First-principles data

Within AM05, Zr2BC (R-3m) is found to have a frequency of the lowest Γ-point optical mode (negative values denote imaginary frequencies) of 198.9 cm^-1. Within HSE, a 2D form of W12PS11Se12 is found to have a calculated largest spacing between adjacent energy levels near the Fermi level of 1.425 eV, a calculated electronic gap between occupied and empty levels of 0.609 eV and a highest spin magnetic moment among all atomic sites of 0.182 μ_B. Within revPBE+D3(BJ), a Mg3Au(0001) slab (P63/mmc) (film thickness 12.7 Å) is found to have a calculated bandgap energy of 0.00 eV. Within GGA-PBEsol, AuCuSn2 (P-3m1) is found to have an average DOS within approximately ±0.2 eV of the Fermi level of 0.321 states/eV per atom, a shear modulus (VRH average) of 31.99 GPa, an E_Hill of 86.09 GPa, an elastic stiffness constant C11 of 122.4 GPa, an elastic stiffness constant C12 of 82.71 GPa and an elastic stiffness constant C13 of 63.65 GPa. The (010) surface of TaPtAl2 (Pmc21) (17.0 Å film) was studied in DFT-LDA, where its average DOS within approximately ±0.2 eV of the Fermi level equals 0.665 states/eV per atom. Within GGA-PBE, a film with its surfaces parallel to the (0001) planes of In (~14 Å thick, outermost In replaced by Ge) (remark: doubtful) is found to have an average distance from each atom to its closest neighbor of 3.030 Å, a geometric thickness (center to center of the outermost atoms) of 9.670 Å and a distance from a substituent to the closest unsubstituted atom of the slab of 2.976 Å. a ferroelectric orthorhombic HfO2(100) slab (film thickness 10.4 Å) was studied in HSE06@PBE, where its VBM depth below vacuum equals 8.33 eV. Within HSE, an AlH3(11-20) slab (R-3c) (film thickness 4.4 Å) is found to have an electron affinity (EA) of 2.97 eV. The neutral N self-interstitial (N_i) in Hf3Ge3N8 (R3) (28-atom simulation cell, with respect to the elemental phases) was studied in GGA-PBEsol, where its ΔEf equals 1.50 eV. Within PET-OMAD-S (machine-learned potential), W2AlSi3 (P4mm) is found to have an E_f of -0.38 eV per atom. a rock-salt RbF(001) slab (Fm-3m) (film thickness 14.4 Å) was studied in SevenNet-0 (machine-learned potential), where its surface energy σ equals 0.15 J m⁻². Within GGA-PBEsol, NaAs (P212121) is found to have an a of 5.921 Å, a b lattice parameter of 6.188 Å, a lattice parameter c of 10.47 Å, a crystallographic density Dx of 3.391 g/cm3, an average distance from each atom to its closest neighbor of 2.706 Å and a minimum nearest-neighbour distance of 2.464 Å. An Al-for-Zn substitution (Al_Zn) in spinel ZnGa2O4 (1 in every 4 substituted) was studied in GGA-PBEsol, where its substitution energy E_sub equals -1.42 eV. Within PBE+D3(BJ), a sheet of α-HgI2 (P42/nmc) (3 layers) is found to have a VBM depth below vacuum of 5.99 eV. A neutral missing C atom (v_C) (next to 3 Nb and 3 Zr) in Zr3NbC4 (R-3m) (periodic cell with 32 atoms) was studied in GGA-PBE, where its average DOS within approximately ±0.4 eV of the Fermi level equals 0.263 states/eV per atom. Pd substituting for Cu in Cu2Ga2S3Se (C2) (12.5% Pd) was studied in GGA-PBE (remark: doubtful), where its total magnetic moment per cell equals 0.229 μ_B and its highest spin magnetic moment among all atomic sites equals 0.097 μ_B. A 2D form of ordered W0.5Mo0.5Te2 (Pmn21) (number of layers: 3) was studied in DFT-LDA, where its average DOS within approximately ±0.2 eV of the Fermi level equals 0.243 states/eV per atom. A 2D form of BN (Fmm2) (number of layers: 2) was studied in TPSS, where its electron affinity (EA) equals 1.46 eV. In experiments on BN (cubic, F-43m), the electron affinity is -0.3 eV. S substituting for F in MgF2 (Pa-3) (1 in 16) was studied in GGA-PBE, where its total magnetic moment per cell equals 1 μ_B and its highest spin magnetic moment among all atomic sites equals 0.436 μ_B. A sheet of β-GaSe (P63/mmc) (2 layers) was studied in PBE+D3(BJ)+SOC, where its VBM depth below vacuum equals 5.46 eV. Experiment gives GaSe (phase not stated) an ionisation energy of 5.4 eV. chernovite (YAsO4) was studied in SevenNet-l3i5 (machine-learned potential), where its mean atomic volume equals 13.6 Å³ per atom. In experiments on it, the volume is 12.40 Å³/atom (diffraction). Within GGA-PBEsol, a Zn-for-Al substitution (Zn_Al) in Ag6AlBi (Pmm2) (1 in every 4 substituted) (remark: doubtful: it includes the strain energy of another functional's geometry) is found to have a substitution energy E_sub of 0.26 eV. The (111) surface of L12 PdCu3 (Pm-3m) (4.3 Å film) was studied in GGA-PBE, where its average DOS within approximately ±0.2 eV of the Fermi level equals 0.443 states/eV per atom. A sheet of AlOCl (Pmmn) (3 layers) was studied in r²SCAN, where its electron affinity (EA) equals 1.37 eV.